crystal, symmetry, case, theory, remark, highest Γ-point phonon frequency [cm-1], experimental value
ZnPbSe2, -, "2D sheet, +1.5% biaxial strain in its plane", PBE, without LO-TO splitting, 222, -
rock salt ScSb, Fm-3m, -1% uniaxial strain along [001], SevenNet-0 (machine-learned potential), without LO-TO splitting, 144, -
CoNbSi2, P4/mmm, -, PET-OMat-S (machine-learned potential), without LO-TO splitting, 390, -
InGaSeTe, P4mm, -, MACE-MPA-0 (machine-learned potential), without LO-TO splitting, 102, -
HfCo2Si2, I4/mmm, -, PBEsol, without LO-TO splitting, 536, -
GeScInTe4, I-4m2, -, MACE-MPA-0 (machine-learned potential), without LO-TO splitting, 198, -
TiSc2CaO6, Imm2, -, rigid-ion Morse (force field), without LO-TO splitting, 811, -
Ta2Zn2O7, Fd-3m, -, PBE, without LO-TO splitting, 919, -
InAlO3, R3c, -, PBEsol, without LO-TO splitting, 675, -
AgNiCu2, F-43m, -, LDA, without LO-TO splitting, 244, -
Al5P4As, I-4m2, -, SevenNet-0 (machine-learned potential), without LO-TO splitting, 422, -
Pd3P2S8, P-3m1, -, PBE+D3(BJ), without LO-TO splitting, 701, highest zone-centre phonon 720 cm⁻¹ (Raman)
ZrLi2TeO6, R3, -, PBE, without LO-TO splitting, 767, -
BiSbSe3, -, 2D sheet, MACE-MPA-0 (machine-learned potential), without LO-TO splitting, 215, -
Ta2LiRbO6, R32, -, SevenNet-l3i5 (machine-learned potential), without LO-TO splitting, 884, -
MoCrN2, R-3m, -, MACE-MPA-0 (machine-learned potential), not the ground state; doubtful: it relaxed to a cell whose proportions differ from the given one's by over 8%; without LO-TO splitting, 486, -